## tetragonal AlB<sub>3</sub>N<sub>4</sub> (space group P-4m2), -2.25% biaxial strain in the (100) plane, other dimensions held
MACE-MPA-0 (machine-learned potential) results
total energy per atom referenced to zero strain: 17.82 meV/atom
mean in-plane normal stress in the tension-positive convention: -19.06 GPa

## tetragonal NbSiAs (space group P4/nmm), -1% biaxial strain in the (001) plane
MACE-MPA-0 (machine-learned potential) results
total energy per atom referenced to zero strain: 3.796 meV/atom
mean in-plane normal stress in the tension-positive convention: -3.689 GPa

## GaP, +2.4% biaxial strain in the (001) plane
DFT-LDA results
hole effective mass m<sub>h</sub>* harmonically averaged over directions: 0.176 m_e
experiment: unstrained GaP (F-43m): hole mass = 0.67 m_e (300 K)

## K2NiF4-type Cs2CdCl4 (space group I4/mmm)
HSE06@PBE results
computed energy band gap: 4.4 eV
experiment: Cs2CdCl4 (Ruddlesden-Popper n=1, I4/mmm): optical gap = 4.91 eV (nanostructure, 11 nm, diffuse reflectance UV-vis)

## wurtzite ZnTe (space group P63mc), at 4.5 GPa
DFT (PBEsol) results
C<sub>13</sub>: 46.26 GPa
C<sub>33</sub>: 124.1 GPa
C<sub>44</sub>: 18.70 GPa
ν (Hill average): 0.350
v<sub>L</sub> (polycrystal): 4.049 km/s
isotropic aggregate V<sub>S</sub>: 1.946 km/s
experiment: ZnTe (F-43m) at ambient pressure: Poisson's ratio = 0.3 (isotropic average of measured elastic constants), longitudinal speed of sound = 3.8 km/s (298 K)

## cubic Ta<sub>3</sub>Nb (space group Fm-3m)
DFT (PBE) results
remark: doubtful: it includes the strain energy of another functional's geometry
enthalpy of mixing ΔH<sub>mix</sub> with respect to pure Im-3m niobium and Im-3m tantalum: 4.366 meV/atom

## tetragonal Hf<sub>2</sub>TiNbN<sub>4</sub> (space group I-4m2)
RPBE results
E<sub>f</sub>: -1.3 eV atom⁻¹

## rhombohedral CsLaS<sub>2</sub> (space group R-3m)
DFT (PBEsol) results
remark: without LO-TO splitting
highest optical phonon frequency at Γ: 239 cm-1

## rhombohedral AlBNAs (space group R3m), -3% uniaxial strain along [0001]
PET-OMAD-S+D3(BJ) (machine-learned potential) results
V/N: 12 Å3/atom

## tetragonal K<sub>2</sub>PdBr<sub>4</sub> (space group P4/mmm)
DFT (PBEsol) results
remark: doubtful
hole effective mass m<sub>h</sub>* harmonically averaged over directions: 3.335 m_e

## cubic K<sub>3</sub>Sb
DFT-LDA results
m<sub>e</sub>*: 0.13 m_e

## tetragonal BGaAl<sub>2</sub>N<sub>4</sub> (space group I-4)
DFT (PBEsol) results
direction-averaged n(0): 2.264
birefringence n<sub>∥</sub> − n<sub>⊥</sub> relative to the optic axis: 0.015

## hexagonal ReB2 (space group P63/mmc), -0.5% uniaxial strain along [0001]
r2SCAN meta-GGA results
D(E) averaged from about 0.2 eV below to about 0.2 eV above E<sub>F</sub>: 0.194 states/eV per atom
total energy per atom referenced to zero strain: 0.780 meV/atom
uniaxial stress (tension positive): -5.380 GPa

## hexagonal WSiC<sub>2</sub> (space group P6<sub>3</sub>mc)
r2SCAN meta-GGA results
V/N: 12 Å3/atom

## tetragonal SrAg<sub>2</sub>Ge<sub>2</sub> (space group I4/mmm)
r2SCAN meta-GGA results
computed energy band gap: 0.0 eV

## beta-NaN<sub>3</sub>, at 10 GPa
DFT (PBEsol) results
remark: without LO-TO splitting
highest optical phonon frequency at Γ: 2367 cm-1